Calculated properties

ordered Ba0.5Sr0.5AgP in #164 by HSE06 → calculated E_g^dir 1.027 eV
delafossite AgAlO2 in #166, at 6 GPa by vdW-DF → calculated E_g^dir 2.767 eV
InPSr in #156 by MVS → calculated E_g^dir 1.241 eV
InGa3P3Sb in Pm, +6.75% shear strain between [010] and [100] by HSE06 → calculated E_g^dir 0.436 eV, strain energy per atom 14.56 meV per atom, shear stress τ 2.904 GPa
AuClCs2 in #63, +2.4% biaxial strain parallel to (001) by HSE06 → calculated E_g^dir 0.900 eV, strain energy per atom 2.910 meV per atom, direction-averaged in-plane stress σ_ip (positive for tension) 0.435 GPa
SrSi2-type BaSi2 by HSE06 → calculated E_g^dir 0.368 eV; vs experiment: BaSi2 (Pnma): smallest direct gap 1.39 eV (film, 500 nm, 295 K, direct absorption edge from photocurrent spectrum)
OSe2 in #5 by r2SCAN+D3(BJ) (remark: doubtful: it relaxed to a cell whose proportions differ from the given one's by over 8%) → calculated E_g^dir 1.979 eV
LiMgNaSe2 in #156 by r²SCAN → calculated E_g^dir 2.828 eV